Calculated properties

[HSE06@PBE] kyanite (Al2O5Si): calculated widest gap near the Fermi level = 7.343 eV, calculated gap between filled and empty levels = 7.343 eV; vs measured: band gap 9.4 eV (kyanite, 300 K, normal-incidence specular reflectance)
[DFT-PBEsol] sodium yttrium sulfide (NaYS2) (R-3m), neutral Y vacancy, 28-atom cell (remark: doubtful: the moment doesn't fit the electron count, so bands are partly filled on this k-mesh): calculated widest gap near the Fermi level = 2.299 eV, calculated gap between filled and empty levels = 0.000 eV; vs measured: NaYS2 (R-3m): band gap 4.01 eV (doped, band edge in photoluminescence excitation)
[rev-vdW-DF2] H2MnO2 (C2/m), Mn-site Cu, 1 in 6: calculated widest gap near the Fermi level = 0.791 eV, calculated gap between filled and empty levels = 0.000 eV
[DFT-PBE] ordered Sn1.5Ge1.5N4 (P-6), neutral Ge on the Sn site, 28-atom cell: calculated widest gap near the Fermi level = 0.576 eV, calculated gap between filled and empty levels = 0.576 eV
[DFT-PBEsol] Al2N4ScY (R-3m), neutral Sc vacancy, 32-atom cell (remark: doubtful: the moment doesn't fit the electron count, so bands are partly filled on this k-mesh): calculated widest gap near the Fermi level = 0.502 eV, calculated gap between filled and empty levels = 0.000 eV
[PBE+D3(BJ)] MoSSe (P-6m2), neutral Li in an interstitial position, 36-atom cell: calculated widest gap near the Fermi level = 0.407 eV, calculated gap between filled and empty levels = 0.000 eV; vs measured: MoSSe (P3m1): band gap 1.96 eV (film, 1 layer, 13 K, scanning tunnelling spectroscopy)
[HSE06@PBE] Cs2Te3 (Cc): calculated widest gap near the Fermi level = 1.054 eV, calculated gap between filled and empty levels = 1.054 eV
[DFT-PBEsol] ordered Ge0.25Si0.75O2 (Cmmm), O-site P (site 1 of 3), 1 in 16: calculated widest gap near the Fermi level = 0.702 eV, calculated gap between filled and empty levels = 0.702 eV
[BLYP] ordered Cd0.5Zn0.5S0.75Se0.25 (P3m1): calculated widest gap near the Fermi level = 0.835 eV, calculated gap between filled and empty levels = 0.835 eV
[PBE+rVV10L] carbon (C), O at a substitutional site in a sheet, 1 in 32: calculated widest gap near the Fermi level = 0.577 eV, calculated gap between filled and empty levels = 0.493 eV
[HSE06@PBE] ordered Sn0.5Si0.5C (P3m1): calculated widest gap near the Fermi level = 1.837 eV, calculated gap between filled and empty levels = 1.837 eV
[PBE+D3] ceria (ceric oxide) (Fm-3m): calculated widest gap near the Fermi level = 1.906 eV, calculated gap between filled and empty levels = 1.906 eV; vs measured: band gap 3.2 eV (fluorite, single crystal, UV-visible absorption)
[DFT-PBE] cubic cadmium(II) selenide (F-43m): calculated widest gap near the Fermi level = 0.487 eV, calculated gap between filled and empty levels = 0.487 eV; vs measured: band gap 1.7 eV (zincblende, 300 K)
[BLYP+D3] GaIn2P3 (P3m1), In-site Ge (site 2 of 2), 1 in 8: calculated widest gap near the Fermi level = 0.334 eV, calculated gap between filled and empty levels = 0.000 eV
[DFT-PBEsol] ordered In0.5Al0.5Sb (I-42d), neutral Al on the Sb site, 32-atom cell: calculated widest gap near the Fermi level = 0.346 eV, calculated gap between filled and empty levels = 0.000 eV
[r2SCANh] Sc9Al6CN14 (C2/m): calculated widest gap near the Fermi level = 0.555 eV, calculated gap between filled and empty levels = 0.000 eV
[DFT-PBEsol] Ca3F8Pb (Cmmm): calculated widest gap near the Fermi level = 5.023 eV, calculated gap between filled and empty levels = 5.023 eV
[PBE+D3(BJ)] Mg2O3Zn (P-3m1): calculated widest gap near the Fermi level = 3.101 eV, calculated gap between filled and empty levels = 3.101 eV
[DFT-PBEsol] Ge3Si3N8 (P-6): calculated widest gap near the Fermi level = 3.190 eV, calculated gap between filled and empty levels = 3.190 eV
[PBE0] molybdenite (moly disulfide) (P63/mmc): calculated widest gap near the Fermi level = 2.073 eV, calculated gap between filled and empty levels = 2.073 eV
[DFT-HSE06] La3O6Y (Cm), neutral Y on the La site (site 2 of 3), 30-atom cell: calculated widest gap near the Fermi level = 5.374 eV, calculated gap between filled and empty levels = 5.374 eV
[DFT-HSE06] K2MgH4 (I4/mmm), Eu substituting for K, under +3.6% of biaxial strain in the (001) plane, 1 in 18 (remark: doubtful): calculated widest gap near the Fermi level = 2.638 eV, net spin moment of the cell = 7 μB, largest spin moment on one atom = 6.737 μB
[B3LYP] ordered Hf0.5Zr0.5O2 (Pc): calculated widest gap near the Fermi level = 5.737 eV, calculated gap between filled and empty levels = 5.737 eV
[vdW-DF-cx] ordered PbBr0.5I1.5 (P3m1), neutral Br on the Pb site (next to 3 Br and 3 I), 24-atom cell (remark: doubtful: the moment doesn't fit the electron count, so bands are partly filled on this k-mesh): calculated widest gap near the Fermi level = 0.869 eV, calculated gap between filled and empty levels = 0.000 eV
[PBE0] Al2InS6Sc (R3), Al-site Ge (site 1 of 2), 1 in 8 (remark: doubtful): calculated widest gap near the Fermi level = 1.333 eV, calculated gap between filled and empty levels = 1.333 eV
[HSEsol] ordered Sc0.6Al0.4N (R-3m): calculated widest gap near the Fermi level = 1.515 eV, calculated gap between filled and empty levels = 1.515 eV
[DFT-PBE] Ge2N4Si (Pm): calculated widest gap near the Fermi level = 2.823 eV, calculated gap between filled and empty levels = 2.823 eV
[DFT (LDA)] TiGeO4 (I41/a): calculated widest gap near the Fermi level = 2.558 eV, calculated gap between filled and empty levels = 2.558 eV
[r2SCAN+rVV10] β-H2NiO2: calculated widest gap near the Fermi level = 2.538 eV, calculated gap between filled and empty levels = 2.538 eV; vs measured: band gap 3.5 eV (powder, UV-Vis diffuse reflectance edge)
[DFT-PBEsol] MoS5SeW2, S-site P (site 4 of 5) in a sheet, 1 in 15 (remark: doubtful: the moment doesn't fit the electron count, so bands are partly filled on this k-mesh): calculated widest gap near the Fermi level = 1.504 eV, calculated gap between filled and empty levels = 0.000 eV
[vdW-DF] ordered W0.25Mo0.75S2 (P-6m2): calculated widest gap near the Fermi level = 0.919 eV, calculated gap between filled and empty levels = 0.919 eV
[optB88-vdW] CdPbSTe (R3m), Pb-site Bi, 1 in 7: calculated widest gap near the Fermi level = 0.358 eV, calculated gap between filled and empty levels = 0.000 eV